Computed values

Formula & Space group & Theory & Remark & Result & measured \\
\hline
V & Im-3m & PBEsol & - & V spin moment 0.00 μ_B & - \\
C15 HfV$_{2}$ & - & rVV10 & - & V spin moment 0.00 μ_B & - \\
rhombohedral vanadium trichloride & R$\bar{3}$ & r²SCAN+D3 & - & V spin moment 1.72 μ_B & - \\
orthorhombic KV$_{4}$O$_{10}$ & Cmcm & revTPSS & - & V spin moment 0.22 μ_B & - \\
rock salt vanadium(III) nitride & - & revTPSS & - & V spin moment 0.54 μ_B & - \\
A15 V$_{3}$Ge & - & revTPSS & - & V spin moment 0.00 μ_B & - \\
D022 vanadium trialuminide & - & PBE0 & - & V spin moment 0.00 μ_B & - \\
corundum-type V2O3 & R-3c & r²SCAN+D3 & - & V spin moment 1.36 μ_B & ordered moment 1.2 μB (for V) \\
VMoO5 & P4/n & vdW-DF2 & - & V spin moment 0.55 μ_B & ordered moment 0.41 μB (for V, 2 K, neutron powder diffraction) \\
tetragonal V$_{5}$Ge$_{3}$ & I4/mcm & optB86b-vdW & - & V spin moment 0.00 μ_B & - \\
rock salt vanadium(II) oxide & Fm$\bar{3}$m & vdW-DF-cx & - & V spin moment 1.69 μ_B & - \\
orthorhombic Sr$_{2}$(VO)$_{3}$(SeO$_{3}$)$_{5}$ & Pnma & revPBE & it relaxed far from the starting structure & V spin moment 0.67 μ_B & - \\
orthorhombic VAu$_{2}$ & Cmcm & LDA & - & V spin moment 0.73 μ_B & - \\
1T-vanadous chloride & - & B3LYP & it relaxed far from the starting structure & V spin moment 2.52 μ_B & - \\
V4O7 & P-1 & BEEF-vdW & - & V spin moment 1.32 μ_B & - \\
orthorhombic Pb$_{2}$(VO)$_{3}$(SeO$_{3}$)$_{5}$ & Pnma & LDA & - & V spin moment 0.61 μ_B & - \\
full-Heusler Ru$_{2}$VSi & - & vdW-DF3-opt2 & - & V spin moment 0.78 μ_B & - \\
tetragonal pentavanadium trisilicide & - & B3LYP & - & V spin moment 0.00 μ_B & - \\
natalyite (NaVSi$_{2}$O$_{6}$) & - & r²SCAN+D3 & - & V spin moment 1.49 μ_B & - \\
Heusler Ni2VSn & Fm-3m & optB86b-vdW & - & V spin moment 1.00 μ_B & - \\
D022 VNi$_{3}$ & I4/mmm & HSE06 & - & V spin moment 0.00 μ_B; Ni spin moment 0.00 μ_B & - \\
D022 VPt$_{3}$ & - & r²SCAN+D4 & - & V spin moment 1.34 μ_B; Pt spin moment 0.09 μ_B & VPt3 (phase not stated): ordered moment 1 μB (for V, 1.7 K, atomically ordered) \\